Cr3ReB2 [Pma2] by r²SCAN -> ρ 10.03 g/cm^3, energy relative to competing phases 35 meV per atom, atomization energy per atom 5.31 eV atom⁻¹, DOS(EF) 0.62 per eV per atom
Pt2Mo-type VNi2 [Immm] by r²SCAN -> shear modulus μ 94.6 GPa, E 250 GPa
Fe(OH)F [P-3m1] by HSE06 -> theoretical band gap 0.00 eV
CuMo2Te2I [P-6m2] by r²SCAN -> shear modulus μ 13 GPa, E 33 GPa
Lu2Mn3Fe [C2/m] by PBE -> theoretical band gap 0.00 eV
Mg3CdS4 [P-43m] by HSEsol -> formation energy -1.37 eV atom⁻¹
LaY2N3 [I4/mmm] by r²SCAN -> ρ 6.17 g/cm^3, energy relative to competing phases 66 meV per atom, atomization energy per atom 6.17 eV atom⁻¹
Sr2AlSbO6 [P4/mmm] by r²SCAN -> formation energy -2.73 eV atom⁻¹
Ra2PdTeO6 [Fm-3m] by r²SCAN -> site magnetic moment (max.) 1.18 Bohr magnetons, magnetisation μ0M 0.00 T, energy of the lowest non-ferromagnetic order relative to the ferromagnetic state -161 meV per magnetic atom
MgSn2F6 [P2_1/c] by r²SCAN -> ρ 3.73 g/cm^3, energy relative to competing phases 24 meV per atom, atomization energy per atom 4.36 eV atom⁻¹
magnesium dichromate (MgCr2O7) [C2], element: Li by the filling of voids (a learned potential's choice of filling) -> lithium uptake in atoms per formula unit 1
calcium borohydride (Ca(BH4)2) [P4_12_12] by HSE06 -> formation energy -0.37 eV atom⁻¹
Cr4Si3F24 [R-3] by r²SCAN+U+rVV10 -> formation energy -3.15 eV atom⁻¹
Na2TiV2O8 [C2/m] by r²SCAN+rVV10 -> ρ 3.55 g/cm^3, energy relative to competing phases 124 meV per atom, atomization energy per atom 5.66 eV atom⁻¹
cesium hydrogen sulfate (CsHSO4) [P1] by r²SCAN -> mean atomic volume 17.2 Å3/atom; vs experiment: CsHSO4 (P21/c): volume = 16.31 Å³/atom (diffraction)
NaBa2Fe3O9 [P6_3/mmc] by r²SCAN+U -> mean atomic volume 12.2 Å3/atom
RbMo2O6 [Cmmm] by r²SCAN -> theoretical band gap 0.00 eV
SrIrF7 [C2/m] by r²SCAN -> site magnetic moment (max.) 0.85 Bohr magnetons, magnetisation μ0M 0.00 T, energy of the lowest non-ferromagnetic order relative to the ferromagnetic state -1 meV per magnetic atom
BePO3F [R3] by r²SCAN -> optical dielectric constant 1.76, lowest Γ-point optical vibrational wavenumber 80 cm-1, highest optical phonon frequency for q → 0 including the nonanalytic term 1368 cm-1
antiperovskite Ba3SnO [Pm-3m] by PBE -> net magnetization 0.00 μB/atom
GdCu [Pm-3m] by r²SCAN -> net magnetization 0.00 μB/atom
monoclinic lutetium oxyfluoride by r²SCAN -> formation energy -4.15 eV atom⁻¹
NaMnF4 [I41md] by r²SCAN+U -> net magnetization 0.67 μB/atom
Te15Br2Cl2 [P1] by r²SCAN+rVV10 -> formation energy -0.10 eV atom⁻¹
Li5AgO4 [I-4] by r²SCANh -> theoretical band gap 2.84 eV
PdCuSn [Pnma] by r²SCAN -> ρ 9.95 g/cm^3, energy relative to competing phases 146 meV per atom, atomization energy per atom 3.94 eV atom⁻¹, DOS(EF) 0.30 per eV per atom
LaAuO2 [Pmmn] by HSE06 -> theoretical band gap 2.58 eV
KFeF4 [Cmc21] by r²SCAN -> site magnetic moment (max.) 3.92 Bohr magnetons, magnetisation μ0M 0.00 T, energy of the lowest non-ferromagnetic order relative to the ferromagnetic state -104 meV per magnetic atom
Mn2IrPt2Al2 [I4/mmm] by r²SCAN -> site magnetic moment (max.) 4.04 Bohr magnetons, magnetisation μ0M 0.00 T, absolute DOS spin polarization at EF 0.0 %, energy of the lowest non-ferromagnetic order relative to the ferromagnetic state -146 meV per magnetic atom
LaPtSn [I4_1md] by r²SCAN -> mean atomic volume 26.1 Å3/atom; vs experiment: LaPtSn (Pnma): volume = 23.63 Å³/atom (diffraction)
MgSn2(BO3)2 [R-3] by r²SCAN+rVV10 -> net magnetization 0.00 μB/atom
MgAl2Sb2Te [Imm2] by HSEsol -> net magnetization 0.00 μB/atom